Experiment gives Ag1 Cl1 (Fm-3m) a smallest direct gap of 5.1 eV (roughly, at an unstated temperature, from the absorption edge). We ran HISS on Ag1 Cl1 in R3m, No. 160 and found that its theoretical Eg (direct) is 3.337 eV. We ran r2SCAN on Mg1 O4 Sn1 Zn2 in Cm, No. 8 and found that its unit-cell parameter a is 12.20 Å, its unit-cell edge length b is 3.341 Å, its cell length c is 5.583 Å, its crystal density is 5.373 g/cm^3, its average nearest-neighbor distance ⟨dNN⟩ is 1.993 Å and its conventional unit-cell parameter β is 113.4 deg. When a (010)-oriented Mo1 N3 Y1 surface in Ama2, No. 40 (14.4 Å film) is calculated with HSEsol, the theoretical Eg (direct) is 2.468 eV. When a (100)-oriented As1 Mn1 O8 Y2 surface in I4̄m2, No. 119 (7.1 Å film) is calculated with HSE06, the maximum local spin moment is 1.601 μB. When H6 Pb1 Sr1 in R3̄, No. 148 is calculated with WC, the D(E) averaged from about 0.4 eV below to about 0.4 eV above EF is 0.114 states/eV per atom. When As1 Mo1 P1 in P1, No. 1 is calculated with HSE06, the theoretical energy gap is 0.0 eV. In experiments on Cr2GaN (P63/mmc), the ordered moment is 1.56 μB (for Cr, 6 K, neutron powder diffraction). We ran HSE06 on MAX-phase Cr₂GaN and found that its D(E) averaged from about 0.4 eV below to about 0.4 eV above EF is 0.301 states/eV per atom, its spin polarization ratio near the Fermi energy is 34.29 % and its maximum local spin moment is 2.273 μB. When a (010)-oriented As3 Cu1 Sn2 surface in Cc, No. 9 (12.4 Å film) is calculated with PBEsol, the WF is 4.5 eV. When a (110)-oriented Ca1 Ge1 Sr1 surface in F4̄3m, No. 216 (7.8 Å film) is calculated with r2SCAN, the ionization potential (IP) is 3.2 eV. We ran MS1 on Ag2In in Pnma (remark: doubtful: it includes the strain energy of another functional's geometry) and found that its formation energy from the elements is -0.1 eV/atom. Experiment gives WSSe (P3m1) an optical gap of 1.89 eV (film, 1 layer, 4 K, reflectance contrast and photoluminescence). We ran PBEsol on WSSe in Pmma and found that its theoretical energy gap is 0.9 eV. When the (100) surface of CaCoMnGe2 in I-4m2 (5.9 Å film) is calculated with HSEsol, the net magnetization is 1.0 μ_B/atom. We ran MS1 on a (100)-oriented Fe5 Pd2 Pt5 surface in C2/m, No. 12 (6.0 Å film) and found that its WF is 4.6 eV. We ran EAM (force field) on Ta1 W8 Zr3 in P3m1, No. 156 and found that its bulk modulus B is 223 GPa. When a (101̄0)-oriented Mn1 Ni1 Sn1 surface in P6₃/mmc, No. 194 (11.2 Å film) is calculated with PBEsol, the surface energy γ is 1.6 J m-2. We ran r2SCAN on Ta substituting for Nb (next to 13 Nb and 1 Pd) in Nb2Pd in P4/nmm (1 in 16) and found that its substitution energy E_sub is 0.0 eV. When a (001)-oriented Cu1 Ge1 Ti1 surface in I4/mmm, No. 139 (13.0 Å film) is calculated with HSE06 (remark: doubtful: it includes the strain energy of another functional's geometry), the surface energy γ is 1.6 J m-2. We ran r²SCAN+SOC on Al3 Ir1 Rh2 in P4/mmm, No. 123 (remark: doubtful: it includes the strain energy of another functional's geometry) and found that its formation energy from the elements is -1.1 eV/atom. We ran PBEsol on hafnium on the neptunium site (HfNp) in C15 NpIr₂ (1 in 8) and found that its unit-cell parameter a is 7.430 Å, its mean dopant-site bond length (CN = 16) is 3.106 Å and its relative change in volume per atom is -0.911 %. We ran PBEsol on a (100)-oriented ordered Ge₀.₅Si₀.₅C surface in Ama2, No. 40 (7.9 Å film) (remark: doubtful: the gap is so narrow that the bands may be crossed or inverted) and found that its theoretical Eg (direct) is 0.163 eV. We ran PBEsol on a (100)-oriented Be1 Br4 Cu2 surface in I4̄2m, No. 121 (5.6 Å film) and found that its surface energy γ is 0.1 J m-2. We ran LDA on a neutral sulfur vacancy (Vac_S) (next to 1 Mo and 2 Nb) in a sheet of Mo1 Nb1 S6 V1 (27-atom cell, from the pure elements) (remark: doubtful: it includes the strain energy of another functional's geometry) and found that its ΔEf is 3.4 eV. When ordered Sc₂Ni₃Sn₀.₅Ge₁.₅ in Pm, No. 6 is calculated with r2SCAN, the D(E) averaged from about 0.4 eV below to about 0.4 eV above EF is 0.623 states/eV per atom and the formation energy referenced to the R3m phases of Sc₂Ni₃Sn₂ and Sc₂Ni₃Ge₂ is 11.15 meV per atom. When a (112̄0)-oriented Ca1 Mg5 P4 surface in P3̄m1, No. 164 (8.4 Å film) is calculated with LDA, the ionization potential (IP) is 4.6 eV.